r²SCAN gives CdZnSeTe in P3m1, trigonal an atomic volume of 29 A^3/atom. PBE+D3(BJ) gives NbWS4 in P-3m1, trigonal (-0.75% biaxial strain in the (0001) plane) an atomic volume of 18 A^3/atom. LDA gives Ag5InSbO6 in P312, trigonal an atomic volume of 14 A^3/atom. Measurements on Si (Fd-3m) at ambient pressure find a volume of 20.02 Å³/atom (diffraction). LDA predicts that R8 Si in R-3, rhombohedral (at 2.5 GPa) has an atomic volume of 17 A^3/atom. SevenNet-0 (machine-learned potential) gives HfTi3NbN5 in R3m (-0.5% biaxial strain in the (0001) plane) an atomic volume of 10 A^3/atom. PET-OMAD-S (machine-learned potential) gives ordered GaP0.25Sb0.75 in Amm2, orthorhombic an atomic volume of 26 A^3/atom. LDA gives ScGeSbTe4 in Cmme (-0.8% biaxial strain in the (001) plane) an atomic volume of 29 A^3/atom. GGA-PBEsol gives RbKZn2F6 in Fm-3m, cubic an atomic volume of 14 A^3/atom. AM05 predicts that FeSi-type RuSi in P213, cubic (+3% biaxial strain in the (001) plane) has an atomic volume of 13 A^3/atom. GGA-PBEsol predicts that AlScTa2O8 in P2, monoclinic (+2% uniaxial strain along [001]) has an atomic volume of 11 A^3/atom. GGA-PBEsol gives Pb6SSe2Te3 in C2/m, monoclinic (+1.2% biaxial strain in the (001) plane) an atomic volume of 31 A^3/atom. MACE-MPA-0 (machine-learned potential) predicts that Zn3SSe2 in Cmcm, orthorhombic has an atomic volume of 30 A^3/atom.